First-principles data

Compound & Space group & Case & Theory & Remark & Highest zone-center phonon [cm-1] & measured \\
\hline
Sc$_{2}$Ni$_{2}$Ge & Immm & +1% biaxial strain in the (010) plane & PET-OMAD-S (machine-learned potential) & without LO-TO splitting & 271 & - \\
AuZn$_{2}$AlTe$_{4}$ & I-42m & - & PBEsol & without LO-TO splitting & 309 & - \\
Cu$_{2}$InO$_{4}$ & I4$_{1}$/a & - & PBEsol & doubtful; without LO-TO splitting & 640 & - \\
CaSnO3 & R-3 & - & MACE-MPA-0 (machine-learned potential) & without LO-TO splitting & 582 & - \\
KCdBiCl$_{6}$ & P312 & - & PBEsol & without LO-TO splitting & 246 & - \\
Ta$_{3}$Nb$_{2}$W & Cmmm & - & HSE06 & without LO-TO splitting & 204 & - \\
cubic CsCdCl$_{3}$ & - & - & PBEsol & without LO-TO splitting & 234 & - \\
TaSnSe2 & P-6m2 & -1.5% uniaxial strain along [1-100] & r2SCAN & without LO-TO splitting & 281 & - \\
Hg2AsI2 & P-1 & at 8 GPa & r²SCAN+D3(BJ) & without LO-TO splitting & 267 & - \\
BaCaPbBi & Pmmm & - & PBEsol & without LO-TO splitting & 138 & - \\
ordered In$_{0.75}$Al$_{0.25}$Sb$_{0.5}$As$_{0.5}$ & R3m & +2.4% biaxial strain in the (0001) plane, other dimensions held & r2SCAN & without LO-TO splitting & 337 & - \\
ordered RbAuSe$_{0.5}$Te$_{0.25}$S$_{0.25}$ & Imm2 & at 2 GPa & r2SCAN & without LO-TO splitting & 334 & - \\
RuRhGa2 & P4/mmm & - & LDA & without LO-TO splitting & 266 & - \\
In$_{2}$O$_{3}$ & C2/m & +1.5% uniaxial strain along [100] & HSE06 & without LO-TO splitting & 631 & In2O3 (Ia-3): highest zone-centre phonon 636 cm⁻¹ (at 10 K, by Raman spectroscopy, on a single crystal) \\
β-GaSe & P6$_{3}$/mmc & - & rev-vdW-DF2 & without LO-TO splitting & 297 & highest zone-centre phonon 306.4 cm⁻¹ (hexagonal layered (beta), single crystal, Raman scattering) \\
Ti4AuZnC2 & P-6m2 & - & PBEsol & without LO-TO splitting & 645 & - \\
PdGeS$_{4}$ & P2/m & at 4 GPa & rVV10 & doubtful: it relaxed to a cell whose proportions differ from the given one's by over 8%; without LO-TO splitting & 338 & - \\
ordered Sc$_{2}$S$_{2}$Te$_{0.5}$Se$_{0.5}$ & Imm2 & - & MACE-MPA-0+D3(BJ) (machine-learned potential) & without LO-TO splitting & 357 & - \\
SrSi2-type BaSi$_{2}$ & - & +1.2% biaxial strain in the (001) plane & PBEsol & without LO-TO splitting & 365 & BaSi2 (orthorhombic, Pnma): highest zone-centre phonon 486 cm⁻¹ (film, Raman microscopy) \\
SrGeCl$_{6}$ & Fm-3m & - & HSE06 & without LO-TO splitting & 345 & - \\
Ni3In2Sn & P6/mmm & - & PBEsol & without LO-TO splitting & 255 & - \\
MnCo2Zn4 & R-3m & - & PBEsol & doubtful: the cells may differ in a second way, such as a distortion that only some of them made, so their differences needn't come from the stated change; without LO-TO splitting & 273 & - \\
CrCo$_{2}$Al & Fm-3m & +2% biaxial strain in the (001) plane & PBEsol & without LO-TO splitting & 365 & - \\
ZrW2N3 & Cm & - & SevenNet-0 (machine-learned potential) & doubtful: it relaxed to a cell whose proportions differ from the given one's by over 8%; without LO-TO splitting & 481 & - \\